Calculated properties

GGA-PBE run on RuHfSi (space group P-62m, No. 189) finished: shear modulus = 107.2 GPa, Young's modulus = 273 GPa
r²SCAN+U+rVV10 run on VLiI₃ (space group R3c, No. 161) finished: formation energy = -0.95 eV per atom
rev-vdW-DF2 run on H₃Cl₃O₂ (space group Cm, No. 8) finished: calculated band gap = 2.34 eV
r²SCAN+D4 run on H₂O₂Cl₄ (space group P2₁/c, No. 14) finished: formation energy = -0.31 eV per atom
r²SCAN run on HgTl₂F₆ (space group Cmmm, No. 65) finished: density = 6.85 g/cm³, cohesive energy = 2.93 eV/atom
r²SCAN run on RbICl₂ (rubidium dichloroiodate) (space group R-3m, No. 166) finished: volume = 33.8 Å³ per atom
r²SCAN+rVV10 run on PdCdRb₂Cl₆ (space group Fm-3m, No. 225) finished: largest atomic moment = 1.11 μB, magnetisation = 0.00 T, lead of parallel spins over the best other order = -124.6 meV per magnetic atom
r²SCAN run on Cr₃KO₂N₂ (space group R-3m, No. 166) (remark: the magnetic order is undecided) finished: largest atomic moment = 2.41 μB, magnetisation = 0.42 T, lead of parallel spins over the best other order = -171 meV per magnetic atom
r²SCAN run on AgFeSe2 (space group Pmc21) finished: volume = 24.0 Å³ per atom
r²SCAN linear response, Monte Carlo run on KVBr3 (space group P63/mmc) finished: Néel temperature by linear response = 59 K
r²SCAN run on V₂RbSbO₈ (space group C2/m, No. 12), without spin polarization finished: density = 3.61 g/cm³, cohesive energy = 5.21 eV/atom
r²SCAN run on hexagonal RuScSi finished: volume = 15.3 Å³ per atom
r²SCAN run on BaLaAlO4 (space group I4mm) finished: density = 6.42 g/cm³, energy above competing phases = 79 meV/atom, cohesive energy = 6.32 eV/atom
r²SCAN run on FeTaSi (space group P-62m, No. 189) finished: largest atomic moment = 2.11 μB, magnetisation = 0.00 T, size of the spin polarisation at Fermi level = 0.0 %, lead of parallel spins over the best other order = -85 meV per magnetic atom
HSE run on cubic Ba₃AsI₃ finished: calculated least direct gap = 1.40 eV
GGA-PBE run on TbK₃Se₃ (space group R3m, No. 160) finished: formation energy = -1.31 eV per atom
LDA run on Ag₂Cs₃O₄ (space group Cmcm, No. 63), compare: mixture finished: calculated band gap in LDA = 0.34 eV
r²SCAN+rVV10 run on NaV2HSe2 (space group C2/m) finished: calculated least direct gap = 0.72 eV
GGA-PBE run on YAuH2 (space group P3m1) finished: magnetic moment = 0.00 μB per atom
HISS run on chalcopyrite AISe (space group I-42d, No. 122) finished: calculated band gap by HISS = 1.31 eV, calculated excess of the least direct gap over the band gap by HISS = 0.00 eV; vs expt.: band gap = 1.2 eV (polycrystal, 295 K, optical transmittance)
r²SCAN+rVV10 run on CdBi₂KO₆ (space group P-1, No. 2) finished: formation energy = -1.18 eV per atom
HSEsol run on ZnBaOTe (space group P6₃mc, No. 186) finished: volume = 25.1 Å³ per atom
r²SCAN+U run on NiCs₃SiO₅ (space group P2₁, No. 4) (remark: the magnetic order is undecided) finished: largest atomic moment = 0.85 μB, magnetisation = 0.06 T, lead of parallel spins over the best other order = 0.0 meV per magnetic atom
GGA-PBE run on In₂Pt₃Eu (space group P6/mmm, No. 191) finished: largest atomic moment = 6.79 μB, magnetisation = 0.63 T, size of the spin polarisation at Fermi level = 41 %, lead of parallel spins over the best other order = 8 meV per magnetic atom